Simulation summary

| Formula | Symmetry | System | observed | Functional | Result |
|---|---|---|---|---|---|
| Sc₂Se₂Te | - | two-dimensional crystal | - | PBEsol | theoretical smallest direct gap 0.983 eV |
| ordered Rb₀.₅Li₀.₅TaO₃ | Fm-3m, cubic | under 2.5 GPa | - | PBE0@PBE | theoretical smallest direct gap 4.680 eV |
| ordered Mg₀.₅Zn₀.₅O | P3m1, trigonal | - | Mg0.5Zn0.5O (alloy, P63mc): band gap 4.5 eV (film) | HSE06 | theoretical smallest direct gap 3.611 eV |
| ordered Hf₀.₂₅Zr₀.₇₅O₂ | P-4m2, tetragonal | - | - | GW (G₀W₀@PBE) | theoretical smallest direct gap 5.712 eV |
| ordered Sn₀.₅Ge₀.₅O₂ | Pmn2₁, orthorhombic | (010) biaxial strain, ε = +2% | - | PBE | theoretical smallest direct gap 0.470 eV |
| In2ScBN4 | Cm | - | - | HSEsol | theoretical smallest direct gap 1.524 eV |
| InS | I4/mcm, tetragonal | under uniaxial strain of +1.5% in the [110] direction | unstrained InS (orthorhombic, Pnnm): smallest direct gap 2.58 eV (single crystal, 10 K, optical absorption) | PBE | theoretical smallest direct gap 0.217 eV |
| K₃ClI₂ | P-3m1, trigonal | (11-20) biaxial strain, ε = +1.2% | - | PBEsol | theoretical smallest direct gap 3.706 eV |
| WZ InP | - | - | InP (P63mc): band gap 1.42 eV (nanostructure, 300 K, photoluminescence) | GLLB-SC | theoretical smallest direct gap 1.267 eV |
| rutile FeF₂ | - | +3.38% [110]/[001] shear strain | unstrained FeF2 (rutile, P42/mnm): ordered moment 4.05 μB (powder, for Fe, neutron diffraction) | HSE06 | theoretical smallest direct gap 3.762 eV; largest local magnetic moment (spin contribution) 3.451 μB |
| ordered ZnGeAs₀.₅P₁.₅ | C2, monoclinic | under 1.5 GPa | - | HSE06@PBE | theoretical smallest direct gap 1.992 eV |
| In₄N₃Cl₃ | Cm, monoclinic | - | - | r²SCAN | theoretical smallest direct gap 0.610 eV |
| MgZn₂O₃ | P3m1, trigonal | - | MgZn2O3 (alloy, P63mc): band gap 3.99 eV (film, optical transmission) | mBJ | theoretical smallest direct gap 3.010 eV |
| TiWO₅ | I4mm, tetragonal | under 8 GPa | - | PBEsol | theoretical smallest direct gap 0.781 eV |
| zinc-blende Si₀.₅Ge₀.₅ | - | - | - | AM05 | theoretical smallest direct gap 1.601 eV |
| InGa₅N₆ | P3m1, trigonal | (0001) biaxial strain, ε = +1.5% | - | r²SCAN | theoretical smallest direct gap 1.170 eV |